{"compound": "cubic Mg3Te2Cl2", "space_group": "I213", "method": "PBE0-1/3+SOC", "remark": "without LO-TO splitting", "ω_max(Γ) [1/cm]": 342}
{"compound": "tetragonal SrRhSn", "space_group": "P4/nmm", "system": "+1% uniaxial strain along [110]", "method": "DFT (PBEsol)", "remark": "without LO-TO splitting", "ω_max(Γ) [1/cm]": 192}
{"compound": "Hf2Co", "space_group": "P-3m1", "method": "HSE06 hybrid DFT", "remark": "doubtful; without LO-TO splitting", "ω_max(Γ) [1/cm]": 176}
{"compound": "orthorhombic Cs3Au2I", "space_group": "Immm", "system": "on the lattice of Cs3Au2Br", "method": "vdW-DF3-opt1", "remark": "without LO-TO splitting", "ω_max(Γ) [1/cm]": 112}
{"compound": "HfSiO4", "space_group": "I41/amd", "method": "DFT (PBEsol)", "remark": "without LO-TO splitting", "ω_max(Γ) [1/cm]": 1007, "observed": "highest zone-centre phonon 1022 cm⁻¹ (powder, Raman spectroscopy)"}
{"compound": "wurtzite mercuric selenide", "method": "r2SCAN meta-GGA", "remark": "without LO-TO splitting", "ω_max(Γ) [1/cm]": 174, "observed": "HgSe (F-43m): highest zone-centre phonon 133 cm⁻¹ (90 K, Raman scattering)"}
{"compound": "rhombohedral CsNa2BiF6", "space_group": "R3", "method": "HSE06 hybrid DFT", "remark": "without LO-TO splitting", "ω_max(Γ) [1/cm]": 423}
{"compound": "alpha-ThSi2-type lanthanum disilicide", "method": "PET-MAD-S 1.6 (machine-learned potential)", "remark": "without LO-TO splitting", "ω_max(Γ) [1/cm]": 394}
{"compound": "cubic Pd3In", "space_group": "Pm-3m", "system": "-0.8% uniaxial strain along [110]", "method": "DFT (PBEsol)", "remark": "without LO-TO splitting", "ω_max(Γ) [1/cm]": 207}
{"compound": "CdSiN2", "space_group": "I-42d", "method": "SOGGA", "remark": "without LO-TO splitting", "ω_max(Γ) [1/cm]": 901}
{"compound": "Ga", "space_group": "Cmcm", "system": "at 3 GPa", "method": "PET-OMat-S (machine-learned potential)", "remark": "without LO-TO splitting", "ω_max(Γ) [1/cm]": 187, "observed": "Ga (Cmce) at ambient pressure: highest zone-centre phonon 246 cm⁻¹ (Raman scattering)"}
{"compound": "rhombohedral Ga3AlBP5", "space_group": "R3m", "system": "-2.25% uniaxial strain along [11-20]", "method": "DFT (PBEsol)", "remark": "without LO-TO splitting", "ω_max(Γ) [1/cm]": 704}
{"compound": "Zr3O", "space_group": "R-3c", "method": "HSE06 hybrid DFT", "remark": "without LO-TO splitting", "ω_max(Γ) [1/cm]": 446}
{"compound": "rhombohedral MgLaAg2", "space_group": "R-3m", "method": "PET-OMAD-S (machine-learned potential)", "remark": "without LO-TO splitting", "ω_max(Γ) [1/cm]": 223}
{"compound": "orthorhombic CsBrF2", "space_group": "Pnnm", "method": "r2SCAN meta-GGA", "remark": "without LO-TO splitting", "ω_max(Γ) [1/cm]": 449}
{"compound": "Pb6SSeTe4", "space_group": "P3m1", "method": "r²SCAN+rVV10", "remark": "without LO-TO splitting", "ω_max(Γ) [1/cm]": 193}
{"compound": "tetragonal zinc aluminum telluride", "space_group": "P-42m", "method": "r2SCAN meta-GGA", "remark": "without LO-TO splitting", "ω_max(Γ) [1/cm]": 354}
{"compound": "monoclinic IrSnSe", "space_group": "P21/c", "method": "DFT (PBEsol)", "remark": "without LO-TO splitting", "ω_max(Γ) [1/cm]": 273}
{"compound": "trigonal IrPt2Al2", "space_group": "P-3m1", "method": "DFT (PBEsol)", "remark": "without LO-TO splitting", "ω_max(Γ) [1/cm]": 363}
{"compound": "orthorhombic AgTaWMo", "space_group": "Pmmm", "method": "PET-MAD-S 1.6 (machine-learned potential)", "remark": "without LO-TO splitting", "ω_max(Γ) [1/cm]": 244}
{"compound": "tetragonal Hg4ZnS5", "space_group": "I-4m2", "method": "r2SCAN meta-GGA", "remark": "without LO-TO splitting", "ω_max(Γ) [1/cm]": 283}
{"compound": "triclinic NaTe", "space_group": "P-1", "method": "r2SCAN meta-GGA", "remark": "without LO-TO splitting", "ω_max(Γ) [1/cm]": 173}
{"compound": "tetragonal Pd2AuCu", "space_group": "P4/mmm", "method": "r2SCAN meta-GGA", "remark": "without LO-TO splitting", "ω_max(Γ) [1/cm]": 211}
{"compound": "orthorhombic HfSnO4", "space_group": "Pmmm", "method": "r2SCAN meta-GGA", "remark": "without LO-TO splitting", "ω_max(Γ) [1/cm]": 805}
{"compound": "AuAg2Zn", "space_group": "P4/mmm", "method": "r2SCAN meta-GGA", "remark": "without LO-TO splitting", "ω_max(Γ) [1/cm]": 172}
{"compound": "tetragonal BSi2As", "space_group": "I-42d", "method": "r2SCAN meta-GGA", "remark": "without LO-TO splitting", "ω_max(Γ) [1/cm]": 755}
{"compound": "tetragonal Nb10FeRe", "space_group": "I4/mmm", "method": "DFT (PBEsol)", "remark": "without LO-TO splitting", "ω_max(Γ) [1/cm]": 249}
{"compound": "tetragonal Ca4PbTe5", "space_group": "I4/mmm", "system": "at 0.5 GPa", "method": "r2SCAN meta-GGA", "remark": "without LO-TO splitting", "ω_max(Γ) [1/cm]": 190}
{"compound": "monoclinic Cs2HgPo2", "space_group": "C2/m", "system": "+1.5% uniaxial strain along [001]", "method": "DFT (PBEsol)", "remark": "without LO-TO splitting", "ω_max(Γ) [1/cm]": 170}
{"compound": "tetragonal Nb2WZn", "space_group": "P4/mmm", "method": "PET-OMat-S (machine-learned potential)", "remark": "without LO-TO splitting", "ω_max(Γ) [1/cm]": 219}
{"compound": "trigonal MgCd3Te4", "space_group": "P3m1", "system": "+2% uniaxial strain along [1-100]", "method": "DFT (PBEsol)", "remark": "without LO-TO splitting", "ω_max(Γ) [1/cm]": 254}
{"compound": "cubic ScCu4Au", "space_group": "F-43m", "method": "SevenNet-0 (machine-learned potential)", "remark": "without LO-TO splitting", "ω_max(Γ) [1/cm]": 314}